Simulation summary

* intermetallic Sc4AgCu2Zn in R-3m: PET-MAD-S 1.6 (machine-learned potential) formation energy -0.31 eV/atom
* wurtzite cadmium monosulfide, wurtzite-type initial configuration: SevenNet-l3i5 (machine-learned potential) total energy with respect to the P3m1 structure 3.55 meV/atom
* C18H10Cl2 in P-1, pressure: 4 GPa: r2SCAN+D3(BJ) cell volume per atom 8.7 A^3/atom; vs experiment: C18H10Cl2 (P-1) at ambient pressure: volume = 10.80 Å³/atom (293 K, diffraction)
* thallium gold selenide TlAuSe in Cmcm: HSE06 hybrid DFT formation energy -0.29 eV/atom
* Cs2NiRhS4 in P2/c, -2% uniaxial strain along [010]: SevenNet-l3i5 (machine-learned potential) cell volume per atom 22.7 A^3/atom
* intermetallic Ni7Pd9 in I4/mmm: MACE-MPA-0 (machine-learned potential) formation energy 0.03 eV/atom
* ordered Ga0.625Al0.375Se0.875S0.125 in P3m1: HSE06+D3 cell length a 3.729 Å, c 32.89 Å, ρ_calc 4.253 g/cm3, average nearest-neighbor distance ⟨d_NN⟩ 2.436 Å, shortest bond length from Se to its first coordination sphere 2.435 Å, first-shell Se bond distance (max.) 2.453 Å
* ordered Ba0.5Sr0.5AgO4 in P1, with the lattice vectors of BaSrCu2O8: HSE06 hybrid DFT calculated electronic band gap 2.19 eV
* cubic lanthanum titanium trioxide: DFT-LDA calculated electronic band gap 0.00 eV; vs experiment: LaTiO3 (orthorhombic perovskite, Pnma): band gap = 0.2 eV (Mott gap)
* ytterbium palladium boride YbPd3B2 in P6/mmm: DFT (PBEsol) cell volume per atom 13.6 A^3/atom
* rubidium potassium mercury antimonide Rb3K2HgSb2 in R-3m: DFT (PBEsol) DOS within ~0.2 eV of E_F 0.477 states/eV per atom
* A15 Nb3Si in Pm-3n, (001) plane strained biaxially by -1.5%: DFT (PBEsol) DOS within ~0.2 eV of E_F 1.225 states/eV per atom, average in-plane stress (σ_xx + σ_yy)/2 (tensile > 0) -5.836 GPa